According to PET-OMAD-S (machine-learned potential), PbSi$_2$Ge$_3$ in I$\bar{4}$m2, tetragonal has a volume of 24 Å³/atom.
According to LDA, ReMoWO9 in P3m1 has a volume of 13 Å³/atom.
At the PBE level, Ga5P3As2 in I-4m2 shows a volume of 22 Å³/atom.
When LaAlO3 (Pm-3m) is measured, the volume is 11.08 Å³/atom (diffraction). According to PBE, LaAlO3 in I4/mcm has a volume of 11 Å³/atom.
At the r²SCAN level, ordered ZnSn$_{0.5}$Si$_{0.5}$N$_2$ in Pc, monoclinic shows a volume of 12 Å³/atom.
In the lab, VO2 (P42/mnm) shows a volume of 9.77 Å³/atom (diffraction). At the SevenNet-0 (machine-learned potential) level, rutile vanadium dioxide (remark: doubtful: it relaxed to a cell whose proportions differ from the given one's by over 8%) shows a volume of 10 Å³/atom.
At the r²SCAN level, Cu$_4$Pt in Immm, orthorhombic shows a volume of 12 Å³/atom.
According to PBE+D3(BJ), BiInSb$_6$Te$_{12}$ in Pm, monoclinic has a volume of 31 Å³/atom.
At the PBEsol level, Li$_4$ClF$_3$ in Pm$\bar{3}$m, cubic shows a volume of 11 Å³/atom.
According to PBEsol, CuCo in P$\bar{3}$m1, trigonal has a volume of 11 Å³/atom.
In experiments on BaRuO3 (R-3m), the volume is 13.78 Å³/atom (diffraction). At the PBE level, 3C-barium ruthenate shows a volume of 13 Å³/atom.
According to LDA, SnPb$_4$Se$_5$ in R$\bar{3}$m, rhombohedral has a volume of 27 Å³/atom.
According to PET-OMat-S (machine-learned potential), Ni$_7$Pt$_5$FeMn$_3$ in P2, monoclinic has a volume of 13 Å³/atom.
According to rigid-ion Morse (force field), MgZnO2 in R-3m has a volume of 9 Å³/atom.
According to PET-MAD-S 1.6 (machine-learned potential), B2 TiZn in Pm-3m has a volume of 15 Å³/atom.
When LiTaO3 (R3c) is measured, the volume is 10.56 Å³/atom (diffraction). According to PBE, ilmenite-type lithium tantalate has a volume of 12 Å³/atom.
According to PBEsol, InBP2 in R3m has a volume of 18 Å³/atom.
At the PET-OMAD-S+D3(BJ) (machine-learned potential) level, Cd2AsPSe6 in R3 shows a volume of 23 Å³/atom.
At the PBEsol level, In3GaPSb3 in Amm2 shows a volume of 31 Å³/atom.
At the Stillinger-Weber (force field) level, ordered Cd$_{0.5}$Zn$_{0.5}$Te in R3m, rhombohedral shows a volume of 31 Å³/atom.
At the SevenNet-l3i5 (machine-learned potential) level, Cs2CrFeCl6 in C2/m shows a volume of 28 Å³/atom.
At the MACE-MPA-0 (machine-learned potential) level, ordered Ge$_{1.5}$Sn$_{0.5}$SiN$_4$ in Pm, monoclinic shows a volume of 13 Å³/atom.
At the PBE level, ordered Si$_{0.5}$Ge$_{0.5}$ in P3m1, trigonal shows a volume of 22 Å³/atom.
At the PBEsol level, AgLi$_3$C$_2$O$_6$ in P1, triclinic shows a volume of 11 Å³/atom.
At the MACE-MPA-0 (machine-learned potential) level, BiNi$_2$Y$_2$Sb in R3m, rhombohedral shows a volume of 22 Å³/atom.
According to PET-OMat-S+D3(BJ) (machine-learned potential), In3GaSb4 in P-43m has a volume of 33 Å³/atom.
At the PBEsol level, ordered Ta$_{0.5}$Nb$_{0.5}$AsSb$_{0.75}$P$_{0.25}$ in Cm, monoclinic shows a volume of 19 Å³/atom.
When ZnPt (P4/mmm) is measured, the volume is 14.40 Å³/atom (diffraction). At the MACE-MPA-0 (machine-learned potential) level, L10 ZnPt shows a volume of 15 Å³/atom.
At the PET-MAD-S 1.6 (machine-learned potential) level, NbW in Pm-3m shows a volume of 17 Å³/atom.
According to rigid-ion Morse (force field), ordered Ge$_{0.5}$Si$_{0.5}$O$_2$ in Pc, monoclinic (remark: doubtful) has a volume of 18 Å³/atom.
At the PBE+D3(BJ) level, Ta$_2$PdS$_4$TeSe in Cm, monoclinic shows a volume of 20 Å³/atom.
According to SevenNet-0 (machine-learned potential), Si3Ge2Sn in P3m1 has a volume of 24 Å³/atom.